hexagonal MoS2Te2W (P-6m2, #187) by DFT-LDA => bulk modulus 57 GPa
trigonal Al4As5In2P (P3m1, #156) by PET-OMat-S (machine-learned potential) => bulk modulus 71 GPa
orthorhombic MgO8P2Si (Amm2, #38) by MACE-MPA-0+D3(BJ) (machine-learned potential) => bulk modulus 89 GPa
cubic silver (Fm-3m, #225) by GGA-PBEsol (remark: doubtful) => bulk modulus 119 GPa; vs experiment: bulk modulus = 105 GPa (adiabatic)
Sc2PbZrO6 (Pmn21) by MACE-MPA-0 (machine-learned potential) => bulk modulus 146 GPa
B1 indium nitride, at the lattice parameters of ScN by GGA-PBEsol => bulk modulus 300 GPa; vs experiment: InN (rock-salt, Fm-3m): bulk modulus = 163 GPa (high-pressure phase, zero-pressure value, energy-dispersive XRD)
tetragonal AsBrCaSr (P4/mmm, #123) by PET-MAD-S 1.6 (machine-learned potential) => bulk modulus 40 GPa
orthorhombic CuGaSSe (Pmm2, #25) by PET-MAD-S 1.6 (machine-learned potential) => bulk modulus 72 GPa
ε-gallium selenide by PBE+D3(BJ) => bulk modulus 31 GPa; vs experiment: bulk modulus = 28.6 GPa (the Reuss average, which is a lower bound, from measured elastic constants)
monoclinic Mo7Ta (P2/m, #10) by PET-OMat-S (machine-learned potential) => bulk modulus 243 GPa
trigonal Ba2KO9Ta3 (P-3m1, #164) by MACE-MPA-0 (machine-learned potential) => bulk modulus 167 GPa
tetragonal H2KRb (P4/mmm, #123) by PET-OMAD-S (machine-learned potential) => bulk modulus 14 GPa